{"formula": "AgCuHgGeSe4", "sg": "I-4, no. 82", "xc": "r2SCAN+rVV10", "formation energy from the elements [eV per atom]": -0.25}
{"formula": "Mg2GeSiN4", "sg": "Pmn21", "xc": "r2SCAN meta-GGA", "K0 [GPa]": 174}
{"formula": "ZnPbP8", "sg": "P4/nmm, no. 129", "case": "temperature: 600, doping: 19", "xc": "a constant relaxation time in r2SCAN with spin-orbit coupling", "S (ne = 10¹⁹ cm⁻³, T = 600 K, constant τ) [μV K⁻¹]": -157, "Seebeck coefficient at 600 K and a hole concentration of 10¹⁹ cm⁻³ in the constant relaxation time approximation [μV K⁻¹]": 181}
{"formula": "BaPbF6 (barium hexafluoroplumbate)", "sg": "R-3, no. 148", "xc": "r2SCAN meta-GGA", "formation energy from the elements [eV per atom]": -2.96}
{"formula": "CaGeAs2(101) surface", "sg": "I-42d, no. 122", "xc": "r2SCAN meta-GGA", "remark": "perhaps lowered by a distortion", "γ_surf [J m-2]": 0.58}
{"formula": "TlAgAlOF5", "sg": "Imma, no. 74", "xc": "r2SCAN+rVV10", "modulus of rigidity [GPa]": 29, "modulus of elasticity in tension [GPa]": 70}
{"formula": "LiH", "sg": "Fm-3m", "lab value": "formation enthalpy -90.54 kJ/mol (powder, 298.15 K, National Bureau of Standards evaluation of thermochemical measurements)", "xc": "r2SCAN+rVV10", "formation energy from the elements [eV per atom]": -0.48}
{"formula": "HfTaAu(001) surface", "sg": "P4/nmm, no. 129", "xc": "r2SCAN meta-GGA", "γ_surf [J m-2]": 1.65}
{"formula": "TiWP4", "sg": "Cm, no. 8", "xc": "r2SCAN meta-GGA", "formation energy from the elements [eV per atom]": -0.64}
{"formula": "Pt2Ag", "sg": "P-3m1, no. 164", "xc": "optB86b-vdW", "formation energy from the elements [eV per atom]": -0.01}
{"formula": "TlNi3ScHf3Te8", "sg": "P3m1, no. 156", "xc": "r2SCAN meta-GGA", "average volume per atom [Å3/atom]": 31.4}
{"formula": "Li4Al3Ge3Nb5O25", "sg": "P1", "xc": "r2SCAN meta-GGA", "modulus of rigidity [GPa]": 81, "modulus of elasticity in tension [GPa]": 211}
{"formula": "Li2Ca6Sc4O11", "sg": "P-3m1, no. 164", "xc": "r2SCAN meta-GGA", "remark": "the magnetic order is undecided", "maximum local moment m_max [μ_B]": 0.26, "net magnetization [T]": 0.06, "Fermi-level spin polarization magnitude [%]": 38, "energy gain of the FM state over the most stable alternative spin configuration [meV per magnetic atom]": 0.0}
{"formula": "BeB4S7", "sg": "C2, no. 5", "case": "temperature: 300, mass of: Be, mass: 87.6", "xc": "Boltzmann equation in the hybrid HSE06, with Be's mass set to 87.6", "coherence fraction κC/κL at 300 K (HSE06 phonon BTE, one element's mass changed) [%]": 0.57, "Γ_4ph/Γ_total of heat-carrying modes (300 K, BTE, HSE06, modified mass for one element) [%]": 1.9, "phonon mean free path at 50% cumulative lattice thermal conductivity at 300 K (BTE, HSE06, one element's mass changed) [nm]": 249.1, "a-axis lattice thermal conductivity at 300 K (BTE, HSE06, atomic mass of one element modified) [W m-1 K-1]": 26.86, "lattice thermal conductivity along the b axis at 300 K from the Boltzmann transport equation in HSE06 with the atomic mass of one element changed [W m-1 K-1]": 24.55, "c-axis κL at 300 K (HSE06, phonon BTE, one element's mass modified) [W m-1 K-1]": 24.66}
{"formula": "Na4Zn3V3O12Cl", "sg": "R3c, no. 161", "xc": "r2SCAN meta-GGA", "formation energy from the elements [eV per atom]": -2.16}
{"formula": "NaAu3Ga4S8", "sg": "Pbam, no. 55", "xc": "G0W0@r2SCAN, before the exciton", "theoretical QP gap Eg (G₀W₀, no e–h interaction) [eV]": 3.18}